DFT results

Measurements on Cu2ZnSnSe4 (I-4) find a band gap of 1.0 eV. Calculations on stannite-type copper zinc tin selenide with DFT-HSE06 yield a calculated band gap of 0.71 eV.
Calculations on ScPdGa (space group P-6m2, no. 187) with vdW-DF2 yield a density of states within about 0.2 eV of the Fermi level of 0.675 states/eV per atom and a mean Fermi velocity of 4.023 10⁵ m/s.
With DFT-PBEsol, we obtain for Ra3SrS4 (space group Cmmm, no. 65) a formation energy of -2.01 eV per atom.
Calculations on Nb5Mo3 (space group P4/mmm, no. 123) (biaxially strained by +1% in the (100) plane) with HISS yield a density of states within about 0.2 eV of the Fermi level of 0.739 states/eV per atom, an energy relative to the unstrained cell of 4.660 meV/atom and a mean in-plane stress, positive in tension of 4.206 GPa.
Calculations on NbOsBi (space group F-43m) with MS2 yield a volume of 20.5 Å³ per atom.
Calculations on cubic double perovskite strontium aluminum niobate ([110] axis strained by +1.6%, remaining dimensions unchanged) with DFT-HSE06 yield a calculated smallest direct gap of 4.436 eV.
Calculations on LiCa2NTe (space group P4/mmm) with PET-MAD-S 1.6+D3(BJ) (machine-learned potential) yield a shear modulus (Hill average) of 47.49 GPa, a Young's modulus (Hill average) of 111.8 GPa, an elastic constant C11 of 127.5 GPa, an elastic constant C12 of 24.35 GPa, an elastic constant C13 of 31.14 GPa and an elastic constant C33 of 95.04 GPa.
Calculations on BiInSb2S6 (space group Cm) (at 4 GPa) with PET-OMat-S+D3(BJ) (machine-learned potential) yield a lowest optical phonon at the zone centre (negative if imaginary) of 50.18 cm⁻¹.
With HSE06+D3, we obtain for PtN2O2 (space group R-3m) (remark: without LO-TO splitting) a highest zone-center phonon of 2565 cm⁻¹.
Calculations on NbV2C2 (space group R-3m, no. 166) with DFT-PBEsol (remark: without LO-TO splitting) yield a highest zone-center phonon of 645 cm⁻¹.
With DFT-PBEsol, we obtain for Hf4ZnO2S (space group P-6m2, no. 187) a volume of 14.5 Å³ per atom.
Calculations on MnFe2Ni (space group I4/mmm, no. 139) (biaxially strained by -1% in the (001) plane) with PBEsol+DMFT yield a largest lasting moment of a d shell in the paramagnet of 1.584 μB, a largest instantaneous moment of a d shell of 2.539 μB and a mass enhancement of the quasiparticles of 2.894.
Experiment gives unstrained CrSi2 (C40, P6222) a band gap of 0.35 eV (single crystal). Calculations on C40 CrSi2 (space group P6222) (-1.5% biaxial strain in the (0001) plane) with MN12-L yield a calculated band gap of 0.93 eV.
Calculations on B5P2AsBi2 (space group C2) with DFT-r2SCAN yield a density of 6.704 g/cm³, a mean distance to the nearest neighbour of 2.053 Å, a lattice constant a of 11.02 Å, a lattice constant b of 4.949 Å, a lattice constant c of 7.787 Å and a β of the conventional cell of 134.7 °.
Calculations on BaZnSi3 (space group I4mm, no. 107) with DFT-r2SCAN yield a phonon-limited resistivity at 300 K of 20.8 μΩ cm.
Calculations on CdZn3S2Se2 (space group Amm2, no. 38) with Stillinger-Weber (force field) yield a volume of 22.6 Å³ per atom.
Calculations on Au5Ni (space group P4/mmm) with PET-OMat-S (machine-learned potential) yield an elastic constant C44 of 25.97 GPa, a Poisson's ratio (Hill average) of 0.441, a longitudinal speed of sound in a polycrystal of 3.091 km/s, a transverse speed of sound in a polycrystal of 1.004 km/s and an elastic Debye temperature of 133.2 K.
Calculations on LaRh2Zn3 (space group P6/mmm, no. 191) with DFT-PBEsol yield a resistivity times mean free path, ρλ (in the basal plane) of 16.19 10⁻¹⁶ Ω m², a resistivity times mean free path, ρλ (along c) of 9.084 10⁻¹⁶ Ω m², a Poisson's ratio (Hill average) of 0.350, a longitudinal speed of sound in a polycrystal of 4.501 km/s, a transverse speed of sound in a polycrystal of 2.165 km/s and an elastic Debye temperature of 281.7 K.
With SevenNet-l3i5 (machine-learned potential), we obtain for CaMn2P2 (space group P-3m1) (-0.75% uniaxial strain along [0001]) a lowest optical phonon at the zone centre (negative if imaginary) of 133.7 cm⁻¹.
Calculations on Pt2In2B (space group Immm, no. 71) with PET-MAD-S 1.6 (machine-learned potential) yield a shear modulus (Hill average) of 46.13 GPa, a Young's modulus (Hill average) of 125.3 GPa, a Poisson's ratio (Hill average) of 0.359, a longitudinal speed of sound in a polycrystal of 4.064 km/s, a transverse speed of sound in a polycrystal of 1.908 km/s and an elastic Debye temperature of 251.0 K.
With r2SCANh, we obtain for Sr3Al2As3P (space group C2, no. 5) a calculated band gap of 2.03 eV.
With DFT (LDA), we obtain for Y3As2 (space group R-3m, no. 166) a density of states within about 0.2 eV of the Fermi level of 0.833 states/eV per atom.
With PET-OMAD-S (machine-learned potential), we obtain for Mg2Pd2Al (space group Immm, no. 71) (uniaxial strain ∥ [001]: +1%) a volume of 17.3 Å³ per atom.
With DFT-r2SCAN, we obtain for MoWAl (space group Fmm2, no. 42) a phonon-limited resistivity at 300 K of 55.2 μΩ cm.